formula	symmetry	case	method	remark	highest Γ-point phonon frequency [cm-1]	measured
rock-salt ZrN	Fm-3m	-	r2SCAN meta-GGA	without LO-TO splitting	490	-
SbB3N4	Pmm2	-	GFN1-xTB (tight binding)	without LO-TO splitting	1608	-
B2PN	P-4m2	at 2 GPa	PET-MAD-S 1.6 (machine-learned potential)	without LO-TO splitting	935	-
BeZnSeTe	P3m1	-	PET-MAD-S 1.6 (machine-learned potential)	without LO-TO splitting	464	-
HfWN2	P-6m2	-	DFT (PBEsol)	without LO-TO splitting	588	-
TiSi	Cmmm	-	r2SCAN meta-GGA	without LO-TO splitting	368	-
Co2PdNi	Pmmm	-	PET-OMat-S (machine-learned potential)	without LO-TO splitting	243	-
ZnCd4O5	I4/mmm	-	MACE-MPA-0 (machine-learned potential)	without LO-TO splitting	502	-
β-ZnNi	Pm-3m	-	optB88-vdW	without LO-TO splitting	231	-
GaBP2	R3m	-1.6% biaxial strain in the (0001) plane	PET-OMat-S (machine-learned potential)	without LO-TO splitting	709	-
Sc2Ge2Te5	P-3m1	-3% biaxial strain in the (0001) plane, other dimensions held	DFT-LDA	without LO-TO splitting	267	-
ZnMgO2	Pmc21	-2% uniaxial strain along [100]	rigid-ion Morse (force field)	without LO-TO splitting	647	-
PdCoF4	Cmmm	-	SevenNet-0 (machine-learned potential)	without LO-TO splitting	389	-
CaLi2I4	P-42m	-	PET-OMAD-S (machine-learned potential)	without LO-TO splitting	296	-
SnMgN2	P3m1	-	DFT-LDA	doubtful; without LO-TO splitting	674	-
Hg2TeS	P-4m2	on the lattice of Cd2TeS	DFT (PBE)	without LO-TO splitting	206	-
BaPbTi2O6	Amm2	-	MACE-MPA-0+D3(BJ) (machine-learned potential)	without LO-TO splitting	682	-
Li5In3O4	Cm	-	MACE-MPA-0 (machine-learned potential)	without LO-TO splitting	690	-
RbCs5Br6	P2/m	-	PET-MAD-S 1.6 (machine-learned potential)	without LO-TO splitting	98	-
La4CuGaO8	C2/m	-	SevenNet-0 (machine-learned potential)	without LO-TO splitting	605	-
wurtzite InP	P63mc	+1.5% uniaxial strain along [0001]	Vashishta (force field)	without LO-TO splitting	350	unstrained InP (zincblende, F-43m): highest zone-centre phonon = 308.2 cm⁻¹ (4.2 K, quoted from earlier work)
Sn2SrAs2	R-3m	-1.6% biaxial strain in the (0001) plane	MACE-MPA-0 (machine-learned potential)	without LO-TO splitting	182	-
SnGe	P63/mmc	-	r2SCAN meta-GGA	without LO-TO splitting	134	-
PdCo5	P-3m1	-	EAM (force field)	without LO-TO splitting	317	-
TiSiO4	P-421m	-	DFT (PBEsol)	without LO-TO splitting	858	-
ZrNbCN	P4/mmm	-1.5% uniaxial strain along [001], other dimensions held	r2SCAN meta-GGA	without LO-TO splitting	581	-
CrSi2	P6422	-1.2% uniaxial strain along [0001]	r2SCAN meta-GGA	without LO-TO splitting	501	unstrained CrSi2 (P6422): highest zone-centre phonon = 456 cm⁻¹ (single crystal, 295 K, circularly polarised Raman)
Mo7W	P2/m	-	PET-OMat-S (machine-learned potential)	without LO-TO splitting	254	-
Ta2O5	Cmmm	+2% uniaxial strain along [010], other dimensions held	PET-OMAD-S (machine-learned potential)	without LO-TO splitting	778	-
B1 LaAs	-	+0.5% uniaxial strain along [111]	DFT (PBEsol)	without LO-TO splitting	131	-
AgLiCl2	R-3m	+1.6% uniaxial strain along [1-100], other dimensions held	DFT (PBEsol)	without LO-TO splitting	267	-
PbGe2Se3	P-3m1	-	r2SCAN meta-GGA	without LO-TO splitting	184	-